HSE gives hexagonal LuC$_8$ (No. 191) a density of states within about 0.2 eV of the Fermi energy of 0.156 states/eV per atom.

MACE-MPA-0 (machine-learned potential) gives LaYPdGa (Amm2) (remark: doubtful: it relaxed to a cell whose proportions differ from the given one's by over 8%) a volume of 25.1 Å3/atom.

GGA-PBEsol predicts that cubic VW (No. 227) has a density of states within about 0.2 eV of the Fermi energy of 0.878 states/eV per atom and an average Fermi velocity of 5.230 10⁵ m/s.

OFR2 gives trigonal InSnSb (No. 156) (under uniaxial strain of -1.5% in the [0001] direction) a density of states within about 0.2 eV of the Fermi energy of 0.399 states/eV per atom, an elastic strain energy of 0.087 meV/atom and a tension-positive uniaxial stress of -0.659 GPa.

GGA-PBEsol predicts that FeSi-type PtAl (sheared by +0.75% between the [110] and [001] axes) has a density of states within about 0.2 eV of the Fermi energy of 0.202 states/eV per atom, an elastic strain energy of 0.200 meV/atom and a shear stress τ of 0.589 GPa.

PET-OMAD-S (machine-learned potential) gives hexagonal ZrPdSn (No. 194) (remark: without LO-TO splitting) an ω$_{max}$(Γ) of 224 cm⁻¹.

GGA-PBEsol predicts that cubic Na$_2$Te (No. 225) has a unit-cell parameter a of 7.254 Å, a density ρ of 3.021 g cm⁻³, a mean nearest-neighbour distance of 3.141 Å and an average bond length from Na to its 4 closest atoms of 3.141 Å. When it is measured, a = 7.32 Å (CaF2 type) and the density is 2.9 g/cm³.

GGA-PBEsol gives K4SeSO6 (P3m1, no. 156) a static dielectric constant ε$_0$ of 10.9.

HISS predicts that Pt2Si (Immm) has a volume of 14.1 Å3/atom. Measurements on Pt2Si (I4/mmm) find a volume of 15.49 Å³/atom (diffraction).

GGA-PBEsol gives Ga4SbAsBi2 (I-4) (remark: without LO-TO splitting) an ω$_{max}$(Γ) of 233 cm⁻¹.

HSE gives CoTeO (P4/nmm) a computed energy gap of 0.00 eV.

r²SCAN gives monoclinic Ca$_2$Ge$_2$PAs$_3$ (No. 5) (remark: doubtful) an average electron effective mass of 0.46 mₑ.

AM05 gives orthorhombic Pb$_2$SnS$_3$ (No. 71) a computed energy gap of 0.00 eV.

r²SCAN predicts that rhombohedral Ca$_3$La$_2$ (No. 166) has a unit-cell parameter a of 3.842 Å, a c-axis length of 48.01 Å, a density ρ of 3.230 g cm⁻³, a mean nearest-neighbour distance of 3.771 Å, a distance from calcium to the closest atom in its first coordination shell of 3.842 Å and a distance from calcium to the furthest atom in its first coordination sphere of 3.963 Å.

r²SCAN gives rhombohedral Pb$_2$ZnSnTe$_4$ (No. 166) a lowest zone-center optical phonon frequency (negative if imaginary) of -44.40 cm⁻¹.

r²SCAN predicts that orthorhombic Ga$_3$NSb$_2$ (No. 22) has a volume of 21.9 Å3/atom.

HSE predicts that tetragonal La$_4$Au$_3$Zn (No. 123) (P = 8 GPa) has a computed energy gap of 0.00 eV.

TPSS gives tetragonal InGe (No. 123) a density of states within about 0.2 eV of the Fermi energy of 0.496 states/eV per atom and an average Fermi velocity of 12.01 10⁵ m/s.

r2SCAN+SOC predicts that Ti2CuAl (Pmmm) has a volume of 15.0 Å3/atom.

HSE gives trigonal La$_5$YO$_9$ (No. 157) a formation energy per atom of -3.53 eV/atom.

PET-MAD-S 1.6 (machine-learned potential) gives trigonal CsNaZrF$_6$ (No. 149) an incompressibility of 23 GPa.

r²SCAN predicts that orthorhombic Rb$_2$PdF$_2$Br$_2$ (No. 25) (lattice fixed to that of Rb$_2$PdF$_2$Cl$_2$) has a static dielectric constant ε$_0$ of 5.0.

SevenNet-l3i5 (machine-learned potential) predicts that rhombohedral B$_4$PAs$_2$Sb (No. 160) has an incompressibility of 128 GPa.

GFN1-xTB (tight binding) predicts that InGaN2 (R-3m) (+0.8% biaxial strain in the (10-10) plane) has an elastic strain energy of 1.025 meV/atom and an average in-plane stress (tensile positive) of 1.631 GPa.